First-principles data

When Ruddlesden-Popper Ba2ZrO4 (#139) (uniaxial strain ε = +2% along [001]) is calculated with PET-MAD-S 1.6 (machine-learned potential), the E_strain is 3.231 meV/atom and the uniaxial normal stress (compression negative) is 2.983 GPa. When rhombohedral Rb2KAg3Sb2 (#166) is calculated with DFT-PBEsol, the computed minimum direct band gap is 1.341 eV. When tetragonal MoFe2Pt (#119) is calculated with DFT-PBEsol (remark: doubtful), the volume per atom is 12.9 Å^3/atom. When hexagonal lanthana (#164) (under +5.4% shear between [11-20] and [1-100]) is calculated with DFT-r2SCAN, the E_strain is 6.398 meV/atom and the shearing stress (τ) is 2.316 GPa. When cubic MgTaCu4 (#216) (under biaxial strain of +1.5% in the (001) plane) is calculated with sX-LDA, the computed band gap is 0.00 eV. We ran DFT-r2SCAN on cubic YAu2Al (#225) and found that its density of states within about 0.2 eV of the Fermi energy is 0.401 states/eV per atom, its C11 is 134.5 GPa, its C12 is 98.53 GPa and its C44 is -16.75 GPa. We ran DFT-HSE06 on rhombohedral KLaSe2 (#166) (with the lattice vectors of KSmSe2) and found that its computed band gap is 2.84 eV. When SrHOCl (P63mc) (+2.25% biaxial strain in the (11-20) plane, other dimensions held) is calculated with mBJ (remark: doubtful), the direction-averaged hole mass mh (harmonic mean) is 8.486 m₀. When α-nitrogen (#205) is calculated with HSE06+D3 (remark: doubtful: the pseudopotential, basis or grid may have caused an error), the computed band gap is 9.58 eV. In the lab, N2 (Pa-3) shows an optical gap of 8.5 eV (film, 6 K, VUV absorption). When rhombohedral Rh2RuAl4 (#160) is calculated with HISS (remark: doubtful: the average over energy may be far from the value at the Fermi level itself, and can even change the other way), the density of states within about 0.2 eV of the Fermi energy is 0.399 states/eV per atom. When monoclinic Y2ScAlN4 (#12) (uniaxial strain ε = -1% along [010]) is calculated with DFT-HSE06, the computed minimum direct band gap is 2.314 eV. We ran DFT-r2SCAN on cubic SrSnO3 (Pm-3m) and found that its volume per atom is 13.5 Å^3/atom. In the lab, SrSnO3 (Pnma) shows a volume of 13.13 Å³/atom (diffraction). When Y6ScInN8 (C2/m) is calculated with SevenNet-0 (machine-learned potential), the volume per atom is 14.2 Å^3/atom. When tetragonal BeCd3S4 (#121) is calculated with DFT-r2SCAN, the unit-cell edge length a is 5.638 Å, the cell length c is 11.13 Å, the D_calc is 4.455 g cm⁻³ and the mean NN distance is 2.289 Å. When orthorhombic Pt3Pd2In (#70) is calculated with DFT-PBEsol, the density of states within about 0.4 eV of the Fermi energy is 0.840 states/eV per atom. We ran PBEsol+DMFT on monoclinic Mo2PtSe6 (#12) and found that its largest paramagnetic-state d-shell local moment at long times is 0.029 Bohr magnetons, its largest instantaneous d-shell moment m_inst is 1.735 Bohr magnetons and its quasiparticle mass enhancement 1/Z is 1.046. When SrPbF6 (R-3) is calculated with DFT-PBEsol (remark: doubtful: two programs disagree under PBEsol), the direction-averaged hole mass mh (harmonic mean) is 5.478 m₀ and the Hill-averaged Poisson ratio is 0.321. We ran DFT-PBEsol on tetragonal Ba2SH2 (#139) and found that its electron effective mass m* is 0.50 m₀. We ran LAK on tetragonal Ca2ZrO4 (#139) and found that its volume per atom is 14.7 Å^3/atom. When cubic iron trifluoride (#221) (parallel (FM) spin order) is calculated with DFT-PBEsol, the net spin moment is 1.18 μB per atom. We ran rVV10 on triclinic C20H17N3O3 (#1) (1 GPa) and found that its maximum first-shell bond length around carbon is 1.507 Å and its volumetric change is -5.815 %. We ran DFT-PBEsol on rhombohedral Zr5Se8 (#166) and found that its formation energy is -1.41 eV per atom. When paraelectric thiourea (CH4N2S) is calculated with r²SCAN+D3(BJ) (remark: without LO-TO splitting), the top zone-centre optical mode is 3560 cm^-1. Experimentally, CH4N2S (Pnma) has a highest zone-centre phonon of 3377 cm⁻¹ (powder, FTIR transmission). We ran MACE-MPA-0 (machine-learned potential) on Ag2CoAl3 (P4/mmm) and found that its lowest optical phonon frequency at Γ (imaginary shown as negative) is 51.14 cm^-1.